## MgAlAsO [Pca2₁, #29]
optPBE-vdW results
mean atomic volume: 17.1 Å³ per atom

## RbSr₃ZnPAs₂ [Pmm2, #25]
PBEsol results
mean atomic volume: 34.5 Å³ per atom

## L12 Ni3Ge [Pm-3m], -3% biaxial strain in the (111) plane
MS-PBEl results
mean atomic volume: 10.6 Å³ per atom

## Hf2ZrRh [P4/mmm]
rSCAN results
mean atomic volume: 19.6 Å³ per atom

## AuNCO [Cmcm]
vdW-DF2 results
mean atomic volume: 17.4 Å³ per atom

## CsYRuH₆ [F4̄3m, #216]
HSE06 results
mean atomic volume: 12.7 Å³ per atom

## WNi₂ [Immm, #71], (001) in-plane biaxial strain of -1%
r²SCAN+rVV10 results
mean atomic volume: 11.9 Å³ per atom

## MgZn₃S₃Se [Cm, #8]
r²SCAN results
mean atomic volume: 21.1 Å³ per atom

## Cs₃RbS₂ [P4̄m2, #115], at 1.5 GPa
PBEsol results
mean atomic volume: 38.5 Å³ per atom

## MgVO3 [Cmcm], +0.8% biaxial strain in the (100) plane
PBEsol results
mean atomic volume: 14.0 Å³ per atom
observed: unstrained MgVO3 (Cmmm): volume 13.88 Å³/atom (diffraction)

## 3R-niobium diselenide [R3m, #160]
HSE06+D3(BJ) results
mean atomic volume: 20.2 Å³ per atom
observed: volume 21.62 Å³/atom (diffraction)

## SrCu₂SiSe₂Te₂ [C2, #5]
PBEsol results
mean atomic volume: 24.8 Å³ per atom

## TaNbBi₂ [Pmm2, #25], (010) in-plane biaxial strain of -1%
HISS results
mean atomic volume: 22.1 Å³ per atom

## Hg₃ZnSTe₃ [Amm2, #38]
PET-OMat-S (machine-learned potential) results
mean atomic volume: 32.4 Å³ per atom

## Ba2GaAl [R3m]
LDA results
mean atomic volume: 36.9 Å³ per atom

## CdMg₂O₃ [P3̄m1, #164]
r²SCAN results
mean atomic volume: 10.5 Å³ per atom

## Zr₂RhGe [P2₁/m, #11]
MS0 results
mean atomic volume: 18.7 Å³ per atom

## WCu₂Ni [I4/mmm, #139]
HSE06 results
mean atomic volume: 12.3 Å³ per atom

## alpha-Bi₂SeO₅ [Aem2, #39], +1.6% uniaxial deformation along [001]
r²SCAN+D3(BJ)-ATM results
mean atomic volume: 16.0 Å³ per atom
observed: unstrained Bi2SeO5 (Aem2): volume 15.91 Å³/atom (293 K, diffraction)

## La₃RhAl₃Ge₂ [P6̄2m, #189]
PET-MAD-S 1.6 (machine-learned potential) results
mean atomic volume: 22.4 Å³ per atom

## chalcopyrite silver aluminium selenide, at 0.5 GPa
r²SCAN results
mean atomic volume: 24.4 Å³ per atom
observed: AgAlSe2 (I-42d) at ambient pressure: volume 23.83 Å³/atom (diffraction)

## barium antimonate [C2/m, #12]
HISS results
mean atomic volume: 15.8 Å³ per atom
observed: BaSb2O6 (P-31m): volume 15.59 Å³/atom (294 K, diffraction)

## ZrOSe [P4/nmm, #129]
LDA results
mean atomic volume: 14.2 Å³ per atom

## B₂NP [P4̄m2, #115]
r²SCAN results
mean atomic volume: 8.6 Å³ per atom